Calculated properties

We ran TM on Sc2Hf2Ir3 [R-3m] and found that its density of states within about 0.4 eV of the Fermi level is 0.381 states/eV per atom. We ran PBEsol+SOC on P_S in ordered MgS0.25Se0.75 [Pmn21] (1-in-4 replacement) and found that its net spin moment of the cell is 0.995 μB, its largest spin moment on one atom is 0.277 μB and its largest orbital moment on one atom, in size is 0.009 μB. When Sb_Se (3-fold site) in Cs2BaCd2Se4 [C2/m] (1-in-12 replacement) is calculated with HSE06 hybrid DFT, the substitution energy is 2.44 eV. When CrPd8 [I4/mmm] is calculated with AM05, the magnetic moment is 0.27 μB per atom. We ran HSE06 hybrid DFT on a two-dimensional crystal of germanium telluride [R-3m] (3 layers thick) and found that its electron affinity is 3.91 eV. Experimentally, GeTe (R3m) has an electron affinity of 4.2 eV (2e+20 carriers per cm³, from Al-Al2O3-GeTe junction, tunnelling). When the (110) surface of RhCu5 [P4/mmm] (7.3 Å film) is calculated with HSE06 hybrid DFT, the calculated band gap is 0.00 eV. When the (001) surface of CaGa2Al [Pnma] (16.7 Å film) is calculated with r2SCAN meta-GGA, the mean distance to the nearest neighbour is 2.675 Å, the distance between the film's outermost nuclei is 15.00 Å and the shortest distance between two atoms is 2.470 Å. When V_O^{×} in Nb5Pt3O [P63/mcm] (36-atom simulation cell, with respect to the elemental phases) is calculated with BLYP (remark: doubtful: it includes the strain energy of another functional's geometry), the formation energy is 4.01 eV. We ran DFT-LDA on Sb_P (site 2 of 3) in In6P5As [P-4m2] (1-in-10 replacement) and found that its calculated gap between filled and empty levels is 0.000 eV. We ran r2SCAN meta-GGA on the (001) surface of Nb2VC2 [C2/m] (11.0 Å film) and found that its mean distance to the nearest neighbour is 2.013 Å, its distance between the film's outermost nuclei is 9.672 Å and its shortest distance between two atoms is 1.855 Å. When the (11-20) facet of La5NS4 [R-3m] (6.0 Å thick film) is calculated with HSE06 hybrid DFT, the density of states within about 0.2 eV of the Fermi level is 0.402 states/eV per atom. We ran r²SCANh on Zn substituting for In (site 1 of 8) in In8P2As3Sb3 [Cm] (1 in 24) (remark: doubtful) and found that its net spin moment of the cell is 0.500 μB and its largest spin moment on one atom is 0.051 μB. When H_O (2-fold site) in Rb3NaW2O8 [P-3m1] (1-in-16 replacement) is calculated with r2SCAN meta-GGA, the net spin moment of the cell is 1 μB. We ran HSE06 hybrid DFT on the (100) facet of zircon lutetium orthovanadate (3.5 Å thick film) and found that its calculated band gap is 5.00 eV. In the lab, bulk LuVO4 (I41/amd) shows a band gap of 3.87 eV (luminescence excitation spectra). We ran MACE-MPA-0+D3(BJ) (machine-learned potential) on a neutral Na-on-Sr antisite in Na2SrPbCl6 [R3] (40-atom cell, from the pure elements) and found that its formation energy is 3.29 eV. We ran r2SCAN meta-GGA on beta-RbCrCl3 [C2/m] (remark: not the ground state) and found that its volume is 27.1 Å³ per atom.